DFT results

compound  space group  case  functional  remark  result  expt.
Cs2NaRhI4Br2  C2/m  -  MACE-MPA-0+D3(BJ) (machine-learned potential)  -  bulk modulus 10 GPa  -
YTaSbO  P4/nmm  -  r2SCAN meta-GGA  -  density of states within about 0.2 eV of the Fermi level 0.592 states/eV per atom  -
TiTaPdAl3  Amm2  -  HSEsol  -  calculated band gap 0.00 eV  -
ZrPdGe2  P4/nmm  constrained to the ZrAuGe2 lattice  PBEsol+DMFT  -  largest lasting moment of a d shell in the paramagnet 0.029 μB; largest instantaneous moment of a d shell 0.754 μB; mass enhancement of the quasiparticles 1.018  -
rhombohedral graphite (C)  R-3m  -1.6% biaxial strain in the (0001) plane  r2SCAN+rVV10  -  strain normal to the (0001) plane -0.421 %  -
Mg3Zn2Te5  I-4m2  +2.25% uniaxial strain along [001]  r2SCAN meta-GGA  -  static dielectric constant 8.7  -
ZrAu2Zn  P4/mmm  -  MACE-MPA-0 (machine-learned potential)  -  elastic constant C44 60.67 GPa; Poisson's ratio (Hill average) 0.366  -
Ag2Al2Se2TeS  P1  at 6 GPa  HSE06 hybrid DFT  -  calculated smallest direct gap 2.444 eV  -
AlB2-type VB2  P6/mmm  +1.5% uniaxial strain along [0001]  HSE06 hybrid DFT  -  volume 7.7 Å³ per atom  unstrained VB2 (P6/mmm): volume = 7.93 Å³/atom (295 K, diffraction)
PdAlO2  P63/mmc  -  MS2  doubtful: it includes the strain energy of another functional's geometry  formation energy -2.06 eV per atom  -
ordered PbGe0.5Si3.5  R3m  -  GGA-PBEsol  -  volume 23.6 Å³ per atom  -
RbSnH  P21/m  -  PBEsol+SOC  doubtful  hole mass (harmonic mean over directions) 0.483 m_e  -
ScAlRh2  Fm-3m  -  rev-vdW-DF2  without LO-TO splitting  highest zone-center phonon frequency 296 cm⁻¹  -
HfZrSe3Te  P3m1  (0001) biaxial strain, ε_∥ = +2%, ε_⊥ = 0  rVV10  without LO-TO splitting  highest zone-center phonon frequency 225 cm⁻¹  -
CsRbCa2P2  P4mm  -  PET-MAD-S 1.6 (machine-learned potential)  -  bulk modulus 24 GPa  -
RbInO2  R-3m  uniaxial strain ∥ [0001]: +3%  r2SCAN meta-GGA  -  volume 15.9 Å³ per atom  -
Cd4HgSeTe4  R3m  -  r2SCAN meta-GGA  -  density 6.060 g/cm³; mean distance to the nearest neighbour 2.783 Å; lattice constant a 4.583 Å; lattice constant c 56.03 Å; mean distance from the Hg site to its 4 nearest neighbours 2.830 Å  -
Ga4AlP3As2  R3m  -  PET-MAD-S 1.6 (machine-learned potential)  -  volume 21.3 Å³ per atom  -
BaLaCu2Ge2  P-3m1  -  OFR2  doubtful: it includes the strain energy of another functional's geometry  formation energy -0.58 eV per atom  -
PtNi2Si4  R-3m  -  MACE-MPA-0 (machine-learned potential)  without LO-TO splitting  highest zone-center phonon frequency 356 cm⁻¹  -
WGe2  I4/mmm  ε_biax = -1% in the (001) plane  WC+SOC  -  density of states within about 0.2 eV of the Fermi level 0.294 states/eV per atom; mean Fermi velocity 4.544 10⁵ m/s  -
alpha-KrF2  -  at 8 GPa  HISS  -  calculated smallest direct gap 6.181 eV  -
MnPt  Pmma  -  PET-OMat-S (machine-learned potential)  doubtful: it relaxed to a cell whose proportions differ from the given one's by over 8%  highest zone-centre vibration of the computed cell 226.4 cm⁻¹  -
TaNbAsP  Pc  +1.5% biaxial strain in the (010) plane  GGA-PBEsol  -  energy relative to the unstrained cell 9.891 meV/atom; mean in-plane stress, positive in tension 6.273 GPa  -